Q: What does r2SCAN+rVV10 give for romarchite (stannous oxide)?
A: The density of states within about 0.2 eV of the Fermi energy is 0.026 states/eV per atom.

Task: estimate the PBE+D3(BJ) result for a sheet of Hf2ZrS5Se [Cm, monoclinic] (thickness of 2 layers).
Answer: valence band maximum below the vacuum level 6.0 eV

Q: What does GGA-PBE give for Ru_Ir in C15 SrIr2 (x_Ru = 25%)?
A: The a is 7.794 angstrom, the average of the 6 shortest interatomic distances from the doping site is 2.734 angstrom and the volume change per atom is 1.593 %.

Experiment gives TiHfCN (alloy, Fm-3m) a Poisson's ratio of 0.21 (sound velocity).
Task: estimate the GGA-PBEsol result for TiHfCN [P4/mmm, tetragonal].
Answer: second-order elastic constant C13 111.2 GPa, second-order elastic constant C33 650.4 GPa, second-order elastic constant C44 187.6 GPa, VRH Poisson's ratio 0.199, polycrystalline longitudinal sound velocity 7.481 km s⁻¹ and transverse acoustic velocity vT in polycrystalline form 4.584 km s⁻¹

Task: estimate the PET-OMat-S (machine-learned potential) result for a (110)-oriented surface of Ti2GaAl [P4/mmm, tetragonal] (6.0 Å thick film).
Answer: γ_surf 1.5 J/m2

Q: What does MACE-MPA-0 (machine-learned potential) give for a neutral Ge-on-C antisite in Si2CGe [R3m] (28-atom cell, from the pure elements)?
A: The formation energy is -0.1 eV.

Q: What does GGA-PBEsol give for the (11-20) surface of PbMgSSe [R3m] (6.0 Å film)?
A: The valence band maximum below the vacuum level is 4.5 eV.

Q: What does r2SCAN+rVV10 give for a (100)-oriented surface of LaNi2B2C (lanthanum nickel borocarbide) [I4/mmm, tetragonal] (3.8 Å thick film)?
A: The density of states within about 0.2 eV of the Fermi energy is 0.534 states/eV per atom.